Simulation summary

Task: estimate the PET-MAD-S 1.6 (machine-learned potential) result for Al4As3Sb (Pmm2, #25).
Answer: bulk modulus K 62 GPa

Q: What does LDA give for the (110) LaMgSi surface (I4_1md, #109) (7.7 Å film)?
A: The surface energy per unit area is 1.1 J m-2.

Q: What does GGA-PBEsol give for SnGe2 (P3m1, #156)?
A: The a-axis length is 4.225 Å, the length of lattice vector c is 10.37 Å, the theoretical density is 5.470 g/cm3, the average nearest-neighbor distance is 2.551 Å and the shortest distance between non-H atoms is 2.460 Å.

Task: estimate the GGA-PBEsol result for Cd2SSe (P3m1).
Answer: a-axis length 4.205 Å and length of lattice vector c 20.59 Å

Task: estimate the PBE+D3(BJ) result for a sheet of W2MoS3Se3 (Cm) (1 layer).
Answer: formation enthalpy -0.7 eV atom⁻¹

Q: What does r²SCAN+D3(BJ) give for Al3InAs2Sb2 (Fmm2, #42)?
A: The me* is 0.14 mₑ.

Task: estimate the PET-OMAD-S (machine-learned potential) result for a neutral S vacancy defect in Pt2SSe3 (P3m1, #156) (24-atom cell, from the pure elements) (remark: doubtful: it includes the strain energy of another functional's geometry).
Answer: energy of formation 1.9 eV

Q: What does r²SCAN give for the (010) surface of MoSi2C3 (Imm2) (14.4 Å film)?
A: The vacuum work function is 5.2 eV.

Q: What does r²SCAN give for FePb2TaO6 (Fm-3m, #225)?
A: The maximum spin magnetic moment on a single atom is 4.152 μB.
Experiment gives FePb2TaO6 (alloy, R3m) an ordered moment of 3.08 μB (for Fe, 10 K, neutron powder diffraction).

Task: estimate the rSCAN result for Al13Ge2P12As3 (Cm, #8) (close pair) (remark: doubtful: it includes the strain energy of another functional's geometry).
Answer: defect pairing energy (negative when pairing is favourable) -0.012 eV

Task: estimate the AM05 result for an Al atom occupying a Ge lattice site (site 3 of 5) in SiGe5N8 (Pm, #6) (1 in 10) (remark: doubtful: the moment doesn't fit the electron count, so bands are partly filled on this k-mesh).
Answer: net magnetic moment of the simulation cell (spin only) 0.549 μB and maximum spin magnetic moment on a single atom 0.131 μB

Task: estimate the GGA-PBE result for SnGe3 (R3m, #160) (remark: doubtful: it includes the strain energy of another functional's geometry).
Answer: formation enthalpy 0.1 eV atom⁻¹

Q: What does PET-OMAD-S (machine-learned potential) give for MgAl4 (C2/m)?
A: The wavenumber of the lowest-lying optical phonon at the Brillouin zone centre (negative if imaginary) is 140.9 cm⁻¹.

Task: estimate the PBE+D3 result for SiCO4 (C2221).
Answer: longitudinal wave velocity of the polycrystalline aggregate 7.088 km/s, polycrystalline transverse sound velocity 4.568 km/s and θD from elastic constants 695.6 K

Task: estimate the PBE+D3(BJ) result for BiSb3Se4Te2 (Pm).
Answer: calculated VBM–CBM gap 0.3 eV

Task: estimate the GGA-PBE result for a neutral Te vacancy in wurtzite ZnTe (P63mc) (36-atom cell, Zn-rich).
Answer: energy of formation 2.0 eV

Task: estimate the r²SCAN+rVV10 result for the (001) rock-salt aluminum nitride surface (18.2 Å film).
Answer: conduction band minimum below the vacuum level 1.1 eV
Measurements on AlN (wurtzite, P63mc) find an electron affinity of 1.9 eV (298 K).

Task: estimate the GGA-PBE result for a N atom occupying an O lattice site in MgO (magnesia) (1 in 27).
Answer: net magnetic moment of the simulation cell (spin only) 0.999 μB and maximum spin magnetic moment on a single atom 0.443 μB

Q: What does LDA give for a 2D sheet of MgCdCl4 (C2/m, #12) (1 layer)?
A: The conduction band minimum below the vacuum level is 4.1 eV.

Q: What does PET-OMAD-S (machine-learned potential) give for InGaS3 (C2/m, #12)?
A: The formation enthalpy is -0.6 eV atom⁻¹.

Q: What does GGA-PBEsol give for the (11-20) surface of GeSi3C3Sn (R3m) (6.7 Å film)?
A: The conduction band minimum below the vacuum level is 4.3 eV.

Q: What does LDA give for the (10-11) surface of LaAl2Pb2 (P-3m1) (10.9 Å film)?
A: The mean density of states in a window of roughly ±0.2 eV centred on EF is 0.496 states/eV per atom.

Task: estimate the PET-OMat-S (machine-learned potential) result for Ca3Ag3As2P (P-62c, #190).
Answer: bulk modulus K 61 GPa

Task: estimate the GGA-PBE result for the (0001) surface of geikielite (magnesium metatitanate) (18.7 Å film).
Answer: surface energy per unit area 1.8 J m-2

Task: estimate the RPBE result for a Nb atom occupying a Ta lattice site in TaWSe4 (P-6m2, #187) (1 in 4).
Answer: mean density of states in a window of roughly ±0.4 eV centred on EF 0.365 states/eV per atom

Task: estimate the GGA-PBE result for the (100) C11b tungsten disilicide surface (4.8 Å film).
Answer: surface energy per unit area 2.6 J m-2

Q: What does HSE06@PBE give for the (11-20) surface of SnGeSTe (R3m) (4.1 Å film)?
A: The conduction band minimum below the vacuum level is 3.6 eV.

Task: estimate the r²SCAN result for Ca substituting for Lu in cubic Laves phase LuAl2 (Fd-3m) (1 in 8).
Answer: substitution energy E_sub 0.8 eV

Task: estimate the r²SCAN+rVV10 result for the (001) perovskite sodium magnesium fluoride surface (Pnma, #62) (10.7 Å film).
Answer: conduction band minimum below the vacuum level 1.6 eV

Q: What does GGA-PBEsol give for the (10-10) surface of hexagonal Li3P (P63/mmc) (3.6 Å film)?
A: The ionization potential is 3.1 eV.

Task: estimate the WC result for the (11-20) surface of CdSnAs2 (cadmium tin arsenide) (R-3m, #166) (7.9 Å film).
Answer: mean density of states in a window of roughly ±0.2 eV centred on EF 0.451 states/eV per atom

Task: estimate the GGA-PBEsol result for FeCoP (P-62m, #189).
Answer: maximum spin magnetic moment on a single atom 1.796 μB